Simulation summary

B2 YZn [#221] / BLYP / volume 23.6 Å³ per atom [lab value: volume = 22.90 Å³/atom (diffraction)]
rock salt HfN [#225] / MACE-MPA-0 (machine-learned potential) / volume 11.6 Å³ per atom [lab value: volume = 11.53 Å³/atom (diffraction)]
normal spinel Mg2TiO4 [Fd-3m] / DFT-PBEsol / volume 10.5 Å³ per atom
RbYS2 [R-3m], -2% biaxial strain in the (0001) plane / PET-OMat-S (machine-learned potential) / volume 26.9 Å³ per atom [lab value: unstrained RbYS2 (R-3m): volume = 26.95 Å³/atom (302 K, diffraction)]
CaB$_6$ [#221] / DFT (r2SCAN) / volume 10.1 Å³ per atom [lab value: volume = 10.17 Å³/atom (diffraction)]
TiMoN$_2$ [#187] / SevenNet-l3i5 (machine-learned potential) / volume 10.1 Å³ per atom
fluorite-type SrCl$_2$ [#225], (110) in-plane biaxial strain of +1% / PBE+D3(BJ) / volume 28.8 Å³ per atom [lab value: unstrained SrCl2 (Fm-3m): volume = 28.23 Å³/atom (diffraction)]
rock salt MgS [#225] / PBEsol+D3(BJ) / volume 17.1 Å³ per atom [lab value: volume = 17.61 Å³/atom (diffraction)]
WMo$_3$ [#123] / PET-OMAD-S (machine-learned potential) / volume 15.4 Å³ per atom
KYS$_2$ [#166] / PET-OMAD-S (machine-learned potential) / volume 25.0 Å³ per atom [lab value: volume = 25.54 Å³/atom (293 K, diffraction)]
SrCd$_2$As$_2$ [#164] / PET-OMAD-S (machine-learned potential) / volume 25.0 Å³ per atom
MgBe$_7$ [#187] / DFT-PBE / volume 9.6 Å³ per atom
HfSiO$_4$ [#141] / PET-OMat-S (machine-learned potential) / volume 11.0 Å³ per atom [lab value: volume = 10.73 Å³/atom (diffraction)]
Pb$_4$SeS$_3$ [#221] / PET-OMAD-S (machine-learned potential) / volume 26.4 Å³ per atom
NiBiSe [#198] / DFT (LDA) / volume 18.8 Å³ per atom
BeTe [F-43m] / GFN1-xTB (tight binding) / volume 21.4 Å³ per atom
TiSiO4 [I-4m2], +2.4% uniaxial strain along [110] / PBEsol+U / volume 10.2 Å³ per atom
half-Heusler LiZnP, pressure: 8 GPa / PET-OMat-S (machine-learned potential) / volume 14.3 Å³ per atom [lab value: LiZnP (F-43m) at ambient pressure: volume = 16.08 Å³/atom (diffraction)]
rock-salt ScSe [Fm-3m] / DFT-PBE / volume 20.5 Å³ per atom [lab value: volume = 20.09 Å³/atom (diffraction)]
W$_3$Ru [#221] / DFT-PBEsol / volume 15.2 Å³ per atom
Na$_2$LiRh$_3$O$_6$ [#12] / PET-OMAD-S (machine-learned potential) / volume 10.3 Å³ per atom
K$_2$IBr [#123] / DFT-PBEsol / volume 39.5 Å³ per atom
LaAlGe [I41md] / DFT-PBEsol / volume 22.8 Å³ per atom [lab value: volume = 23.23 Å³/atom (diffraction)]
cubic ReO$_3$, (111) in-plane biaxial strain of -1% / DFT (LDA) / volume 12.9 Å³ per atom [lab value: unstrained ReO3 (Pm-3m): volume = 13.02 Å³/atom (diffraction)]